HSE06@PBE predicts that Ga2AsP [P-4m2] ((2,2) superlattice) has a calculated bandgap of 1.91 eV. Measurements on Ga2AsP (alloy, F-43m) find a band gap of 2.0 eV (300 K). DFT-PBE predicts that zinc-blende GaP has a calculated bandgap of 1.58 eV. Experiment gives it a band gap of 2.26 eV (approximate). r2SCAN+rVV10 gives a sheet of MoSe2 a calculated bandgap of 1.66 eV. DFT-PBE gives BaSrTiRuO6 [P4mm] (1 + 1 superlattice) a calculated bandgap of 0.00 eV.